DFT results

Q: What does DFT-PBE give for HfTi2MoN4 (space group P3m1) (at 4.5 GPa)?
A: The a-axis lattice constant is 2.957 angstrom, the cell parameter along the c axis is 10.68 angstrom, the calculated density is 8.749 g/cm^3, the mean nearest-neighbour distance is 2.140 angstrom, the min. N–1NN distance is 2.104 angstrom and the distance from N to its farthest first-shell neighbor is 2.283 angstrom.

Q: What does PBE+D3(BJ) give for monoclinic ordered BiSbSe1.5Te1.5 (space group Cm, No. 8) (-3% uniaxial strain parallel to [010])?
A: The a-axis lattice constant is 19.81 angstrom, the b lattice parameter is 4.084 angstrom, the cell parameter along the c axis is 7.347 angstrom, the calculated density is 7.196 g/cm^3, the mean nearest-neighbour distance is 2.913 angstrom and the min. Se–1NN distance is 2.801 angstrom.

Q: What does r²SCAN+D3(BJ) give for monoclinic ordered PtTe0.5Se1.5 (space group P2/m, No. 10) (ε_biax = -1% in the (001) plane)?
A: The a-axis lattice constant is 6.537 angstrom, the b lattice parameter is 3.777 angstrom, the cell parameter along the c axis is 10.67 angstrom, the calculated density is 9.515 g/cm^3, the mean nearest-neighbour distance is 2.536 angstrom and the min. Pt–1NN distance is 2.500 angstrom.

Task: estimate the DFT-PBE result for monoclinic ordered Cs1.5K0.5AgSb (space group Pm, No. 6) (ε_biax = -1.5% in the (001) plane).
Answer: a-axis lattice constant 6.827 angstrom, b lattice parameter 6.696 angstrom, cell parameter along the c axis 7.567 angstrom, calculated density 4.490 g/cm^3, mean nearest-neighbour distance 3.288 angstrom and min. Cs–1NN distance 3.822 angstrom

Q: What does DFT-PBEsol give for LaY2ScO6 (space group P3m1)?
A: The a-axis lattice constant is 3.660 angstrom, the cell parameter along the c axis is 11.48 angstrom, the calculated density is 5.707 g/cm^3 and the mean nearest-neighbour distance is 2.243 angstrom.

Task: estimate the DFT-PBEsol result for rhombohedral ordered Hf0.5Zr0.5O2 (space group R-3m, No. 166).
Answer: a-axis lattice constant 3.566 angstrom, cell parameter along the c axis 17.47 angstrom, calculated density 8.639 g/cm^3 and mean nearest-neighbour distance 2.176 angstrom

Task: estimate the DFT (LDA) result for TiO2-II (space group Pbcn) (+2% biaxial strain in the (100) plane).
Answer: a-axis lattice constant 4.405 angstrom, b lattice parameter 5.555 angstrom, cell parameter along the c axis 4.951 angstrom, calculated density 4.379 g/cm^3, mean nearest-neighbour distance 1.871 angstrom and min. O–1NN distance 1.871 angstrom
Experimentally, TiO2 (Pbcn) has a = 4.531, b = 5.501, c = 4.906 Å (powder, on the paper's own axes). Experimentally, unstrained TiO2 (srilankite, Pbcn) has a density of 4.39 g/cm³.

Q: What does DFT-PBEsol give for hexagonal CaHfPd10 (space group P6/mmm, No. 191)?
A: The a-axis lattice constant is 5.136 angstrom, the cell parameter along the c axis is 8.886 angstrom, the calculated density is 10.49 g/cm^3 and the mean nearest-neighbour distance is 2.668 angstrom.

Q: What does DFT-PBE give for tetragonal O9Ru2SnSr3 (space group P4/mmm, No. 123) (ε_biax = -1% in the (110) plane)?
A: The a-axis lattice constant is 4.014 angstrom, the cell parameter along the c axis is 11.95 angstrom, the calculated density is 6.274 g/cm^3, the mean nearest-neighbour distance is 2.146 angstrom, the min. Ru–1NN distance is 1.940 angstrom and the distance from Ru to its farthest first-shell neighbor is 2.007 angstrom.

Task: estimate the DFT-PBE result for 6H-SiC (space group P63mc) (+1% uniaxial strain along [11-20]).
Answer: a-axis lattice constant 3.098 angstrom, cell parameter along the c axis 15.17 angstrom, calculated density 3.149 g/cm^3, mean nearest-neighbour distance 1.896 angstrom, min. Si–1NN distance 1.895 angstrom and distance from Si to its farthest first-shell neighbor 1.905 angstrom
Experiment gives unstrained SiC (α (6H), P63mc) a density of 3.2 g/cm³. Experiment gives unstrained SiC (α, P63mc) a = 3.082, c = 15.112 Å.

Task: estimate the DFT-PBE result for tetragonal AlGaN3Sc (space group I4mm, No. 107) (-3% uniaxial strain parallel to [110]).
Answer: a-axis lattice constant 3.044 angstrom, cell parameter along the c axis 12.88 angstrom, calculated density 5.116 g/cm^3, mean nearest-neighbour distance 2.047 angstrom, min. Sc–1NN distance 2.114 angstrom and distance from Sc to its farthest first-shell neighbor 2.242 angstrom

Task: estimate the DFT-PBE result for MgCd2ZnSe4 (space group Pmmm) (at 3 GPa).
Answer: a-axis lattice constant 3.910 angstrom, b lattice parameter 5.525 angstrom, cell parameter along the c axis 7.821 angstrom, calculated density 6.196 g/cm^3, mean nearest-neighbour distance 2.746 angstrom and mean bond length between the Se site and its 6 nearest neighbours 2.764 angstrom